Calculated properties

| compound | symmetry | method | calculated VBM–CBM gap [eV] | experiment |
|---|---|---|---|---|
| antifluorite Li2Se | Fm-3m | HSE06 hybrid DFT | 3.82 | - |
| Zn2Sc2O5 | R3m | HSE06 hybrid DFT | 4.25 | - |
| GeBrF3 | Cmc21 | HSE06+D3 | 5.56 | - |
| Mg2HfO4 | C2/m | HSE06 hybrid DFT | 5.49 | - |
| TlLaTe4 | P4/nbm | r²SCAN+rVV10 | 0.57 | - |
| TlTeSe2 | P-1 | HSE06+D3 | 0.00 | - |
| monoclinic InVO4 | C2/m | G0W0 with spin-orbit coupling | 5.42 | - |
| NaBrF4 | I4/mcm | HSE06+D3 | 5.02 | - |
| Cu2CdSnTeS3 | Cm | HSE06 hybrid DFT | 0.84 | - |
| Cu2GaAlTe4 | I-4 | HSE06+D3 | 1.71 | Cu2GaAlTe4 (alloy, I-42d): band gap = 1.45 eV (nanostructure) |
| TaNb4C4 | I4/m | r²SCAN+rVV10 | 0.00 | - |
| Sr3Nb2O7 | I4/mmm | HSE06 hybrid DFT | 0.00 | - |
| Mg3Hg2Se5 | I-4m2 | DD-RSH-CAM with spin-orbit coupling | 1.89 | - |
| HgBeS2 | I-42d | DD-RSH-CAM with spin-orbit coupling | 2.84 | - |
| Co2Si | Pnma | r²SCAN+rVV10 | 0.00 | band gap = 0 eV (metallic, no gap) |
| corundum-type Mg4Nb2O9 | - | HSE06 hybrid DFT | 5.28 | - |
| BaLa4Ti4O15 | P3c1 | HSEsol | 4.59 | BaLa4Ti4O15 (P-3c1): band gap = 3.85 eV (powder, diffuse reflectance onset) |
| AgAlSnS4 | Imma | HSE06 hybrid DFT | 1.43 | - |
| Ag2In2Te3Se | C2 | HSE06 hybrid DFT | 0.95 | - |
| Mg3WO6 | P21/c | r2SCAN meta-GGA | 3.63 | - |
| Zr2(PO4)2(SO4) | Pc | HSE06 hybrid DFT | 6.31 | - |
| AgIn5Se8 | P-42m | r²SCAN+rVV10 | 0.64 | band gap = 1.1 eV (polycrystal, UV-vis absorption edge) |
| phase III KNO3 | - | HSE06 hybrid DFT | 5.04 | - |
| Sr2SnO4 | P42/ncm | HSE06 hybrid DFT | 4.57 | Sr2SnO4 (Cmce): optical gap = 4.6 eV (roughly, at an unstated temperature, by optical absorption) |
| Zn2Sn3O8 | P4332 | G0W0 with spin-orbit coupling | 3.98 | - |
| inverse spinel MgGa2O4 | Imma | HSE06 hybrid DFT | 4.53 | - |
| AgCuSnTe3 | P21/m | r²SCAN+rVV10 | 0.00 | - |
| HfCuGe2 | P4/nmm | r2SCAN meta-GGA | 0.00 | band gap = 0 eV (a metal, no gap) |
| CaSn2P2 | P63/mmc | HSE06 hybrid DFT | 0.79 | - |
| LiSrAs | Pnma | G0W0 with spin-orbit coupling | 2.16 | - |
| Ru2VGa | Fm-3m | r2SCAN meta-GGA | 0.00 | - |
| BaZnO2 | P3121 | PBE0 | 4.69 | - |